Simulation summary

compound & symmetry & case & method & remark & result & lab value \\
\hline
NbPt$_{4}$S$_{6}$Se$_{4}$ & P3m1 & under uniaxial strain of +1.6% in the [11-20] direction & rev-vdW-DF2 & - & DOS within ~0.4 eV of E$_{F}$ 0.281 states/eV per atom; strain energy 1.985 meV atom⁻¹; uniaxial tensile stress (negative in compression) 2.026 GPa & - \\
scandium tantalate (ScTaO$_{4}$) & P1 & - & DFT (PBEsol) & - & ΔH$_{f}$ -3.25 eV atom⁻¹ & - \\
3R-TaSe2 & R3m & - & rVV10 & - & computed E$_{g}$ 0.00 eV & band gap 0 eV (a metal, no gap) \\
dibarium nitride (Ba$_{2}$N) & R-3m & - & rVV10 & - & ΔH$_{f}$ -0.55 eV atom⁻¹ & - \\
Pb$_{3}$Hg$_{2}$S$_{4}$Se & R3m & - & PET-OMat-S (machine-learned potential) & - & ΔH$_{f}$ -0.31 eV atom⁻¹ & - \\
EuCd$_{2}$ & Imma & - & N12 & - & magnetic moment per atom 2.32 μ_B/atom & - \\
Pt4Ag3Sn & I4/mmm & -1.2% biaxial strain in the (110) plane & AM05 & - & computed E$_{g}$ 0.00 eV & - \\
bismuth bromide (BiBr$_{3}$) & P2$_{1}$/c & under uniaxial strain of +1% in the [010] direction & rev-vdW-DF2 & - & average electron effective mass 0.60 m_e & - \\
CaMg$_{6}$Lu & P-6m2 & - & DFT (r2SCAN) & - & frequency of the lowest Γ-point optical mode (negative values denote imaginary frequencies) 61.79 cm⁻¹ & - \\
CB$_{4}$Cl$_{6}$O & R3m & - & HSE06+D3 & doubtful & directional harmonic mean hole mass ⟨1/m$_{h}$*⟩⁻¹ 4.351 m_e & - \\
V$_{2}$Au$_{3}$Zn & P4/mmm & - & DFT (r2SCAN) & not the ground state; doubtful & DOS within ~0.2 eV of E$_{F}$ 0.862 states/eV per atom & - \\
Co$_{2}$PtCu$_{4}$ & P1 & - & PBEsol+DMFT & - & maximum long-time d-shell magnetic moment in the paramagnetic phase 1.317 Bohr magnetons; instantaneous d-shell moment (maximum over sites) 1.744 Bohr magnetons; quasiparticle mass enhancement 3.657 & - \\